Calculated properties

Calculations on tetragonal Co2B in I4/mcm, no. 140 with r2SCAN+rVV10 yield an average DOS within approximately ±0.4 eV of the Fermi level of 0.649 states/eV per atom, a spin polarization near the Fermi level of -60.04 % and a highest spin moment of any atom of 1.444 μB. In experiments on it, the ordered moment is 0.764 μB (for Co, saturation magnetization).

With mBEEF, we obtain for neutral Bi on the Cu site (Bi_{Cu}) in hexagonal BaCuBi in P-6m2, no. 187 (24-site supercell) an average DOS within approximately ±0.4 eV of the Fermi level of 0.227 states/eV per atom.

With HSE06, we obtain for the neutral C interstitial (C_{i}) in tetragonal AuAl in P4/nmm, no. 129 (32-site supercell) an average DOS within approximately ±0.4 eV of the Fermi level of 0.192 states/eV per atom.

Calculations on a neutral S monovacancy (V_{S}) in tetragonal PdNi2S4 in I41/amd, no. 141 (28-site supercell) with PBEsol yield an average DOS within approximately ±0.4 eV of the Fermi level of 0.502 states/eV per atom.

Calculations on substitutional S on the N site (S_{N}) in orthorhombic In3NAsSb in Imm2, no. 44 (site fraction 1/5) with PBEsol (remark: doubtful: it relaxed to a cell whose proportions differ from the given one's by over 8%) yield an average DOS within approximately ±0.4 eV of the Fermi level of 0.169 states/eV per atom.

Calculations on triclinic Ti5MoSe8 in P-1, no. 2 (near pair) with r2SCAN yield an average DOS within approximately ±0.4 eV of the Fermi level of 0.583 states/eV per atom and a pair interaction energy (negative = attractive) of -0.051 eV.

With HSEsol, we obtain for a neutral Sn self-interstitial (Sn_{i}) in trigonal Au3In4Sn2 in P-3m1, no. 164 (36-site supercell) an average DOS within approximately ±0.4 eV of the Fermi level of 0.308 states/eV per atom.

With HSE06, we obtain for substitutional Ge on the Bi site (Ge_{Bi}) (8-fold site) in monoclinic RuBi2O6 in C2/m, no. 12 (site fraction 1/8) an average DOS within approximately ±0.4 eV of the Fermi level of 0.080 states/eV per atom.

With PBEsol, we obtain for Cu substituting for Pt in MnPtNi2 in I-4m2 (1 in 8) an average DOS within approximately ±0.4 eV of the Fermi level of 1.207 states/eV per atom, a total spin moment per cell of 0.089 μB and a highest spin moment of any atom of 3.123 μB.

With WC, we obtain for substitutional W on the Ta site (W_{Ta}) (site 3 of 3) in trigonal ordered Ta1.5Nb2.5C3Si in P3m1, no. 156 (with 16.7% tungsten) an average DOS within approximately ±0.4 eV of the Fermi level of 0.405 states/eV per atom.

With PBEsol, we obtain for substitutional Hg on the Ga site (Hg_{Ga}) (4-fold site) in orthorhombic La2Pd4Ga3Si in C222, no. 21 (site fraction 1/9) an average DOS within approximately ±0.4 eV of the Fermi level of 0.573 states/eV per atom.

Calculations on monoclinic Ta8Nb3 in C2/m, no. 12 with HISS yield an average DOS within approximately ±0.4 eV of the Fermi level of 1.065 states/eV per atom.